- YMgInSn (Pmmm): r²SCAN plasma frequency 5.80 eV, rms Fermi velocity 8.58 ×10⁵ m/s, resistivity times mean free path 13.2 ×10⁻¹⁶ Ω m², lowest plasma frequency 5.64 eV, highest plasma frequency 6.02 eV, resistivity times mean free path along best axis 12.2 ×10⁻¹⁶ Ω m²
- YCu6Au6 (Immm): r²SCAN plasma frequency 5.16 eV, rms Fermi velocity 7.27 ×10⁵ m/s, resistivity times mean free path 14.3 ×10⁻¹⁶ Ω m², lowest plasma frequency 4.54 eV, highest plasma frequency 5.44 eV, resistivity times mean free path along best axis 13.0 ×10⁻¹⁶ Ω m²
- Ti2Pt9Au (P4/mmm): r²SCAN plasma frequency 4.22 eV, rms Fermi velocity 3.84 ×10⁵ m/s, resistivity times mean free path 12.1 ×10⁻¹⁶ Ω m², lowest plasma frequency 2.95 eV, highest plasma frequency 4.73 eV, resistivity times mean free path along best axis 10.1 ×10⁻¹⁶ Ω m²
- VFePt2 (P4/mmm): r²SCAN plasma frequency 4.73 eV, rms Fermi velocity 4.57 ×10⁵ m/s, resistivity times mean free path 10.5 ×10⁻¹⁶ Ω m², lowest plasma frequency 2.64 eV, highest plasma frequency 5.49 eV, resistivity times mean free path along best axis 7.81 ×10⁻¹⁶ Ω m²
- La2RuAgIn (P21/m): r²SCAN plasma frequency 2.60 eV, rms Fermi velocity 3.42 ×10⁵ m/s, resistivity times mean free path 26.4 ×10⁻¹⁶ Ω m², lowest plasma frequency 2.34 eV, highest plasma frequency 2.74 eV, resistivity times mean free path along best axis 24.0 ×10⁻¹⁶ Ω m²
- Sc2MgAu (P4/mmm): r²SCAN plasma frequency 3.02 eV, rms Fermi velocity 5.18 ×10⁵ m/s, resistivity times mean free path 28.7 ×10⁻¹⁶ Ω m², lowest plasma frequency 1.91 eV, highest plasma frequency 4.47 eV, resistivity times mean free path along best axis 13.4 ×10⁻¹⁶ Ω m²
- CaAlGe (Pnma): r²SCAN plasma frequency 3.63 eV, rms Fermi velocity 6.18 ×10⁵ m/s, resistivity times mean free path 25.0 ×10⁻¹⁶ Ω m², lowest plasma frequency 2.30 eV, highest plasma frequency 4.26 eV, resistivity times mean free path along best axis 19.1 ×10⁻¹⁶ Ω m²
- 1T-TiSe2 (P-3m1): r2SCAN+rVV10 plasma frequency 1.64 eV, rms Fermi velocity 3.64 ×10⁵ m/s, resistivity times mean free path 76.4 ×10⁻¹⁶ Ω m², lowest plasma frequency 0.62 eV, highest plasma frequency 1.96 eV, resistivity times mean free path along best axis 56.2 ×10⁻¹⁶ Ω m² [experiment: plasma energy 0.992 eV (single crystal, in the basal plane, 300 K, Drude-Lorentz fit to infrared reflectance)]